Calculated properties

- AuVO2 in R-3m, rhombohedral, ferromagnetically ordered: GGA-PBEsol (remark: doubtful: it includes the strain energy of another functional's geometry) formation energy per atom -1.59 eV/atom
- Sc3GaO6 in R3: LDA average electron effective mass 1.75 m₀
- SiSbCl in P3m1, trigonal: LDA formation energy per atom -0.12 eV/atom
- Al2O3 in R3m: GGA-PBE volume 9.3 Å^3/atom; vs experiment: Al2O3 (R-3c): volume 8.47 Å³/atom (diffraction)
- cubic LaAlO3 in Pm-3m, +2.4% biaxial strain in the (001) plane: GGA-PBE average electron effective mass 0.55 m₀
- ordered W0.5Mo0.5S0.25Se1.75 in Cm, monoclinic: GGA-PBEsol (remark: doubtful) average electron effective mass 0.47 m₀
- GeSi6 in R3m, +2% biaxial strain in the (0001) plane, other dimensions held: GGA-PBEsol hole effective mass (harmonic mean over directions) 0.206 m₀, E(ε) − E(0) 11.38 meV/atom, mean in-plane stress σ∥ (positive = tensile) 4.257 GPa
- I-AuBr, -1.5% isotropic strain within the (001) plane: optB88-vdW volume 28.5 Å^3/atom; vs experiment: unstrained AuBr (I41/amd): volume 27.85 Å³/atom (diffraction)